formula  space group  system  functional  remark  result  lab value
Ga4Se3S  #186  under 6 GPa  r2SCAN+D3(BJ)  -  conduction-band effective mass 0.35 mₑ  -
TaLu2LaO7  #63  under biaxial strain of -0.75% in the (001) plane  r²SCAN  -  median optical excitation energy 9.263 eV; strain energy 1.692 meV/atom; mean in-plane normal stress in the tension-positive convention -2.333 GPa  -
SnCdCu2Te4  #39  -  PET-OMAD-S (machine-learned potential)  -  shear sound speed (polycrystalline) 1.491 km s⁻¹; θ_D^el 161.6 K  -
GaLaN2  #152  -  HSE  -  a 5.663 Å; c-axis lattice parameter 6.520 Å; D_calc 6.510 g/cm3; mean nearest-neighbor separation 2.047 Å; d_min(La–first shell) 2.480 Å; maximum first-shell bond length around lanthanum 2.505 Å  -
Co7Rh  #187  -  GGA-PBEsol  without LO-TO splitting  highest phonon wavenumber at q = 0 (without LO–TO splitting) 292 cm⁻¹  -
Mo2WSe4Te2  #156  +2.4% [11-20] uniaxial strain  SOGGA  -  reciprocal of the direction-averaged inverse hole effective mass 0.619 mₑ  -
Co2AgNi5  P2  -0.75% biaxial strain in the (001) plane  r²SCAN  -  net magnetic moment μ 0.88 μB/atom  -
AgCdCO3H  #187  -  r²SCAN  -  conduction-band effective mass 0.38 mₑ  -
TiHfGe  #189  -  OFR2  -  N(E) within ~0.2 eV of E_F 0.512 states/eV per atom  -
AcLi2NaP2  #164  -  B1WC  -  theoretical E_g 1.60 eV  -
Pt4AuNi5  P4/mmm  spins ferromagnetic  rMS-RPBEl  -  net magnetic moment μ 0.53 μB/atom  -
C4H6N4O3Se2  #2  cell parameters taken from C4H6N4O3S2  HSEsol  -  conduction-band effective mass 2.04 mₑ  -
nickel(II) orthosilicate  #227  under 5 GPa  GGA-PBEsol  -  net magnetic moment μ 0.57 μB/atom  -
GaAl4N2Sb3  R3m  -  PET-OMat-S (machine-learned potential)  without LO-TO splitting  highest phonon wavenumber at q = 0 (without LO–TO splitting) 688 cm⁻¹  -
Co2Ti5  #15  +2% strain along [010], no Poisson relaxation  r²SCAN  -  mean nearest-neighbor separation 2.345 Å; d_min(Co–first shell) 2.323 Å; maximum first-shell bond length around cobalt 2.900 Å  -
NiPt2Co3Pd2  #119  -  r2SCAN+rVV10  -  net magnetic moment μ 1.09 μB/atom  -
PtNi4Co3  #10  -  r²SCAN  doubtful: it includes the strain energy of another functional's geometry  formation energy from the elements -0.04 eV atom⁻¹  -
wurtzite-stannite copper cadmium germanium sulfide  -  -  GGA-PBEsol  -  reciprocal of the direction-averaged inverse hole effective mass 0.319 mₑ  -
Li2MgSiS4  I-4  -2% biaxial strain in the (001) plane  r²SCAN  doubtful  reciprocal of the direction-averaged inverse hole effective mass 1.910 mₑ  -
Au3Ni2La2  #12  -  GGA-PBEsol  -  average volume per atom 19.3 Å³/atom  -
Rh2RuHf3  #123  under 8 GPa  r²SCAN  -  average volume per atom 16.4 Å³/atom  -
Ti3Rh6Fe2Ir  C2/m  -  PET-OMat-S (machine-learned potential)  -  lowest optical phonon frequency at Γ (imaginary shown as negative) 81.12 cm⁻¹  -
Mg6Se5S  #189  -  HSE  -  theoretical E_g 3.49 eV  -
YTaNi2Sn2  R3m  -  WC  -  theoretical direct gap E_g,dir 0.811 eV  -
AgLi4  #87  -  GGA-PBEsol  -  formation energy from the elements -0.11 eV atom⁻¹  -
chromium diboride  #166  -  HSE  -  N(E) within ~0.2 eV of E_F 0.205 states/eV per atom  -
MgLa2Zn3  P4/mmm  +4.5% shear strain between [110] and [001]  GGA-PBEsol  -  N(E) within ~0.2 eV of E_F 0.783 states/eV per atom; strain energy 4.472 meV/atom; tangential stress 1.434 GPa  -
ZnMgO2  #156  +3% [11-20] uniaxial strain  LDA+U  -  strain energy 3.737 meV/atom; uniaxial stress (tension positive) 3.666 GPa  -
B11 AgTi  -  -  OFR2  -  formation energy from the elements -0.07 eV atom⁻¹  formation enthalpy -3.199 kJ/mol (powder, direct synthesis calorimetry)
Sn4CuAuPd2  #149  -  r2SCAN+SOC  -  formation energy from the elements -0.28 eV atom⁻¹  -
CrTi2HfN4  Cmmm  -  HSE  -  theoretical E_g 0.00 eV  -
cadmium titanium oxide  #140  -  DD-r2SCANH  -  theoretical E_g 3.34 eV  CdTiO3 (phase not stated): band gap 2.8 eV